DFT results

[BEEF-vdW] wurtzite cadmium selenide (P6_3mc): isotropic shear modulus = 13.6 GPa, isotropic Young's modulus = 36.7 GPa, isotropic Poisson's ratio = 0.352, elastic constant C11 = 60.3 GPa, elastic constant C12 = 34.4 GPa, elastic constant C13 = 28.4 GPa [measured: shear modulus 15.3 GPa, Young's modulus 42 GPa, Poisson's ratio 0.37, C11 74.1 GPa (hexagonal, single crystal, constant electric field), C12 46.1 GPa, C13 39.3 GPa (hexagonal, point group 6mm, single crystal)]
[r²SCAN+D3] 8H hexagonal perovskite LiBa4Ta3O12: lattice constant a = 5.779 Å, lattice constant c = 19.070 Å [measured: a = 5.802, c = 19.085 Å (8H perovskite)]
[MS2] AgTe (Pnma): energy of formation = -0.04 eV per atom
[PBE0] Ba3InS4Cl (I4/mcm), on the r2SCAN+rVV10 structure: theoretical least direct gap = 4.70 eV
[vdW-DF-cx] GdPd (Cmcm): spin moment of Gd = 6.97 μB
[HSE06+D3] galena (PbS) (Fm-3m): static permittivity = 130.0 [measured: static permittivity 169 (rock salt)]
[revPBE+D3] sellaite (magnesium fluoride): elastic constant C33 = 186 GPa, elastic constant C44 = 51.6 GPa, elastic constant C66 = 92.7 GPa [measured: C33 204.9 GPa (single crystal, 300 K), C44 55.2 GPa (single crystal, 298 K, ultrasonic pulse), C66 97.8 GPa (single crystal, 298 K, ultrasonic pulse)]
[PBE+D3] antifluorite magnesium germanide (Fm-3m): bulk modulus = 55 GPa [measured: bulk modulus 54.6 GPa (single crystal, from measured single-crystal elastic constants)]
[r2SCAN meta-GGA] thallium(I) telluride (Tl2Te) (C2/c): theoretical band gap = 0.86 eV
[DFT (PBE)] spessartine (Mn3Al2Si3O12): bulk modulus = 157 GPa [measured: bulk modulus 177.6 GPa (isothermal)]
[B3LYP] IrAs3 (Im-3): lattice constant a = 8.618 Å [measured: a = 8.467 Å]
[HSE06+D3] CsYHgSe3 (Cmcm): theoretical least direct gap = 2.41 eV [measured: band gap 2.54 eV (orthorhombic, single crystal, (001) face, measured on (001) crystal face)]